r2SCAN+rVV10 predicts that NaLiMn2N2 (sodium lithium manganese nitride) [P4mm] has a largest atomic magnetic moment of 3.34 μ_B, a saturation magnetization of 0.00 T and an energy gain of the FM state over the most stable alternative spin configuration of -633 meV per magnetic atom. r2SCAN+U predicts that MnCrO3 (manganese chromium oxide) [Ibca] has a largest atomic magnetic moment of 3.47 μ_B, a saturation magnetization of 1.58 T and an energy gain of the FM state over the most stable alternative spin configuration of 2 meV per magnetic atom. r2SCAN+rVV10 gives BaCrO3 (barium chromium oxide) [P63/mmc] (remark: the magnetic order is undecided) a largest atomic magnetic moment of 1.66 μ_B. r2SCAN predicts that FeSe [P4/nmm] has a largest atomic magnetic moment of 3.07 μ_B, a saturation magnetization of 0.00 T and an energy gain of the FM state over the most stable alternative spin configuration of -336 meV per magnetic atom. r2SCAN+U predicts that FeSn2F6 (iron tin fluoride) [C2] has a largest atomic magnetic moment of 3.50 μ_B, a saturation magnetization of 0.00 T and an energy gain of the FM state over the most stable alternative spin configuration of -1 meV per magnetic atom. r2SCAN gives Co20Al3B6 [Fm-3m] (remark: the magnetic order is undecided) a largest atomic magnetic moment of 1.51 μ_B, a saturation magnetization of 0.96 T and an absolute value of the spin polarization at EF of 41 %. Experiment gives it an ordered moment of 0.6 μB (for Co, thermomagnetic measurement) and a saturation moment per atom of 0.462 μB (tau (Cr23C6 type), per Co atom, extrapolated to 0 K and infinite field). r2SCAN predicts that MgIrF7 (magnesium iridium fluoride) [Imma] has a largest atomic magnetic moment of 0.86 μ_B, a saturation magnetization of 0.00 T and an energy gain of the FM state over the most stable alternative spin configuration of -2 meV per magnetic atom. PBE gives Na2MnCl4 (sodium manganese chloride) [Pbam] a largest atomic magnetic moment of 4.35 μ_B, a saturation magnetization of 0.00 T and an energy gain of the FM state over the most stable alternative spin configuration of -8 meV per magnetic atom.